- Ta7Mo (P4/mmm), +1% equibiaxial strain in (001): r²SCAN mean density of states in a window of roughly ±0.2 eV centred on EF 1.191 states/eV per atom, avg. in-plane stress (+ = tension) 2.289 GPa
- TlSe-type InGaTe2 (I4/mcm), -2% biaxial strain in the (100) plane: r²SCAN unit cell dimension c 6.649 Å, mass density 6.039 g cm⁻³, mean distance to the closest neighbouring atom 2.814 Å, shortest Te–X distance (X in the first shell) 2.643 Å, longest Te bond length in the first coordination shell 2.643 Å, lattice strain Δd/d0 of the (100) planes 1.866 %
- Ge2S3Se, sheet: r²SCAN-L ionization potential (IP) 5.99 eV
- V3NiN (Pm-3m): r²SCAN (remark: doubtful: a missing or small moment may come from starting with too little spin, or none) mean density of states in a window of roughly ±0.2 eV centred on EF 0.881 states/eV per atom, polycrystalline shear modulus in the Voigt-Reuss-Hill approximation 92.07 GPa, VRH-averaged elastic modulus E 245.7 GPa, stiffness matrix element C11 417.1 GPa, stiffness matrix element C12 162.1 GPa, stiffness matrix element C44 73.87 GPa
- VCr7 (I4/mmm), at 4 GPa: LDA mean density of states in a window of roughly ±0.2 eV centred on EF 0.613 states/eV per atom
- GdCoGe3 (I4mm): GGA-PBEsol (remark: without LO-TO splitting) highest-frequency Γ mode without LO–TO splitting 316 cm^-1
- InGa2Al3As6 (P3m1), constrained to the InGa2Al3P6 lattice: r²SCAN mean distance to the closest neighbouring atom 2.383 Å, ⟨dNN⟩ (As site, 4-fold coordination) 2.400 Å
- AuNiS2 (C2/c): r²SCAN mean density of states in a window of roughly ±0.2 eV centred on EF 0.496 states/eV per atom
- Ag2AlGaSSe3 (P1): M06-HF calculated bandgap 7.28 eV
- AuAg (I41/amd), initial space group I41/amd: HSE03 cell volume per atom 17.7 Å³/atom
- AmOBr, 2D sheet: HSE largest local magnetic moment (spin contribution) 5.360 Bohr magnetons
- GaAl4N2As3 (I-4m2), under 6 GPa: r²SCAN unit cell dimension a 3.622 Å, unit cell dimension c 24.37 Å, mass density 4.470 g cm⁻³, mean distance to the closest neighbouring atom 2.126 Å, shortest As–X distance (X in the first shell) 2.332 Å, longest As bond length in the first coordination shell 2.351 Å
- Sn2Si4GeC (Pm), under 1.5 GPa: r²SCAN mean density of states in a window of roughly ±0.2 eV centred on EF 0.082 states/eV per atom
- C12H30I4N2 (C2/m), under 1.5 GPa: SevenNet-0+D3(BJ) (machine-learned potential) cell volume per atom 9.7 Å³/atom [measured: C12H30I4N2 (C2/m) at ambient pressure: volume 11.72 Å³/atom (295 K, diffraction)]
- V4IrNi3 (R-3m), at 4.5 GPa: r²SCAN (remark: doubtful) mean density of states in a window of roughly ±0.2 eV centred on EF 0.817 states/eV per atom, spin polarization near EF -24.08 %, largest local magnetic moment (spin contribution) 1.319 Bohr magnetons
- Mg2Cd4Se2S3Te (Cm), +5.4% shear deformation between [100] and [010]: BLYP calculated bandgap 0.95 eV